In the lab, ZrN (Fm-3m) shows a work function of 3.9 eV. At the PBE level, the (001) cubic ZrN surface (11.5 Å thick film) shows a work function of 2.34 eV.
At the revPBE level, the (100) LaScTe surface in P4/nmm, #129 (11.1 Å thick film) shows a work function of 2.93 eV.
According to PBE, the (100) surface of OsS2 in Pnnm (4.5 Å film) has a work function of 4.97 eV.
At the PBEsol level, the (100) surface of PtNiGe2 in Pmn21 (5.4 Å film) shows a work function of 4.66 eV.
Experiment gives HfC (Fm-3m) a work function of 4.63 eV. At the PBEsol level, the (11-20) surface of HfC in P63mc (9.4 Å film) (remark: doubtful) shows a work function of 3.16 eV.
According to PBE, a thin film exposing the (100) face of Hf2Pd (approximately 8 Å thick, with Au on the outermost Pd sites) has a work function of 3.08 eV.
According to PBE, the (010) Ba2Sn surface in Pnma, #62 (5.7 Å thick film) has a work function of 1.97 eV.
At the r2SCAN level, the (001) surface of MnP in Pnma (11.6 Å film) shows a work function of 4.95 eV.
At the PBE level, the (100) surface of MoGeSi in Pmn21 (6.7 Å film) shows a work function of 4.65 eV.
At the PBEsol level, the (10-10) MoAl5 surface in P6_322, #182 (8.5 Å thick film) shows a work function of 4.16 eV.
At the PBEsol level, the (110) Be2MnCo surface in Fm-3m, #225 (3.7 Å thick film) shows a work function of 4.69 eV.
At the PBEsol level, the (101) HfWO4 surface in P4/mmm, #123 (11.4 Å thick film) shows a work function of 3.85 eV.
According to PBE, the (010) Ag2CuAl2 surface in Immm, #71 (5.9 Å thick film) has a work function of 4.32 eV.
At the PBEsol level, Sb replacing Sn in a sheet of ZrSn2S6 (1 in every 6 substituted) shows a work function of 6.13 eV.
According to PBE, the (11-20) NaCuAs surface in P6_3/mmc, #194 (6.1 Å thick film) has a work function of 4.24 eV.
At the PBE level, the (110) Au5Ag surface in C2/m, #12 (8.2 Å thick film) shows a work function of 4.89 eV.